PBE, Reuss's bound, as under hydrostatic pressure predicts that calcite-type MnCO3 has a bulk modulus of 90 GPa. As measured, it has a bulk modulus of 108 GPa (compression equation of state).

optB88-vdW predicts that potassium zinc tin selenide (K$_{2}$ZnSn$_{2}$Se$_{6}$) in P4/ncc, tetragonal has a ΔE$_{f}$ of -0.7 eV/atom.

SCAN predicts that C40 VSi$_{2}$ has an atomic volume of 12 Å^3/atom. In the lab, it shows a volume of 12.82 Å³/atom (diffraction).

vdW-DF2 gives strontium chromium oxide (SrCrO$_{4}$) in P2$_{1}$/c, monoclinic an a of 6.923 Å, a b lattice parameter of 7.547 Å, a cell parameter along the c axis of 8.777 Å and a β angle of 126.62 °. In the lab, it shows a = 7.065, b = 7.376, c = 6.741 Å (monazite-type, P21/n setting, powder XRD, on the paper's own axes).

DFT (LDA) gives berndtite (SnS$_{2}$) in P$\bar{3}$m1, trigonal an ε(0) of 16. When it is measured, the static permittivity is 17.8 (in the basal plane).

vdW-DF2 gives the Mn-Ni compound MnNi in P4/mmm, tetragonal a ΔE$_{f}$ of -0.2 eV/atom.

HSE06+D3 predicts that Fe$_{2}$BP$_{3}$O$_{12}$ in P6$_{3}$/m, hexagonal has a ΔE$_{f}$ of -2.2 eV/atom.

r2SCAN+rVV10, Reuss's bound, as under hydrostatic pressure gives α-Bi$_{2}$Se$_{3}$ a bulk modulus of 30 GPa. As measured, it has a bulk modulus of 53 GPa (rhombohedral tetradymite, 300 K, high-pressure powder XRD).

r2SCANh predicts that tetragonal CeC$_{2}$ in I4/mmm, tetragonal has an a of 3.876 Å and a cell parameter along the c axis of 6.470 Å. In the lab, it shows a = 3.878, c = 6.473 Å (tetragonal).

DFT-PBE gives cubic GeTe in Fm$\bar{3}$m, cubic an atomic volume of 27 Å^3/atom. When it is measured, the volume is 27.27 Å³/atom (diffraction).

DFT-PBE gives monoclinic TlGaSe2 in C2/c (remark: it relaxed far from the starting structure) an a of 11.037 Å, a b lattice parameter of 10.999 Å, a cell parameter along the c axis of 16.053 Å and a β angle of 99.52 °. In experiments on it, a = 10.772, b = 10.771, c = 15.636 Å (monoclinic layered, literature crystal structure, on the paper's own axes).

r2SCANh predicts that Ba$_{4}$Ge$_{3}$S$_{9}$Cl$_{2}$ in P6$_{3}$, hexagonal has an atomic volume of 29 Å^3/atom. Measurements on it find a volume of 27.96 Å³/atom (293 K, diffraction).

B3LYP predicts that orthorhombic SiSe$_{2}$ (remark: it relaxed far from the starting structure) has a ΔE$_{f}$ of -0.5 eV/atom. Experiment gives it a formation enthalpy of -180 kJ/mol (298 K, thermochemical tables).

DFT (LDA) predicts that Bi$_{12}$GeO$_{20}$ in I23, cubic has an atomic volume of 15 Å^3/atom. In experiments on Bi12GeO20 (I23), the volume is 15.82 Å³/atom (diffraction).

RPBE predicts that skutterudite RhSb$_{3}$ has an a of 9.440 Å. Experimentally, it has a = 9.226 Å (skutterudite).

DFT-PBEsol gives beta-Na$_{2}$S$_{2}$ an a of 4.463 Å and a cell parameter along the c axis of 10.076 Å. Measurements on it find a = 4.494, c = 10.228 Å (X-ray rotation and powder photographs).